DFT results

AlLaO6SnTi in F-43m, #216, +1% uniaxial strain parallel to [111] | GGA-PBE (remark: doubtful: the cell's symmetry or starting geometry may have kept it from a lower structure) | ⟨d_NN⟩: 2.085 Å | distance from aluminum to the closest atom in its first coordination shell: 1.917 Å | maximum distance from Al to its first-shell neighbors: 1.918 Å | average Poisson strain: -0.239 %
ordered Ga1.5Al0.5O3 in Cm, #8 | HSE06@PBE | calculated energy band gap: 4.15 eV; vs observed: Ga1.5Al0.5O3 (alloy, monoclinic beta, C2/m): band gap = 5.15 eV (film, XPS energy loss onset)
hcp yttrium in P6_3/mmc, #194 | GGA-PBE | volumetric mass density: 4.497 g/cm3 | ⟨d_NN⟩: 3.538 Å | lattice parameter a: 3.653 Å | c-axis lattice parameter: 5.680 Å | average distance from the Y site to its 12 nearest neighbors: 3.596 Å; vs observed: density = 4.48 g/cm³, a = 3.648, c = 5.732 Å (α, 298 K)
RuO2 in P42/mnm, +2% biaxial strain in the (001) plane | PET-OMAD-S (machine-learned potential) | mean atomic volume: 10.6 Å3/atom; vs observed: unstrained RuO2 (P42/mnm): volume = 10.46 Å³/atom (diffraction)
BaCPd2Se in P4mm, #99, (100)-plane biaxial strain: +2% | GGA-PBEsol | mean atomic volume: 19.2 Å3/atom
ordered In0.5Ga0.5Se in R3m, #160 | PET-OMAD-S+D3(BJ) (machine-learned potential) (remark: without LO-TO splitting) | highest phonon wavenumber at q = 0 (without LO–TO splitting): 268 cm-1
AsIn6P5 in P3m1, #156 | PET-OMat-S (machine-learned potential) | mean atomic volume: 27.0 Å3/atom
TlInBi2 in P4/mmm | MACE-MPA-0 (machine-learned potential) (remark: without LO-TO splitting) | highest phonon wavenumber at q = 0 (without LO–TO splitting): 77 cm-1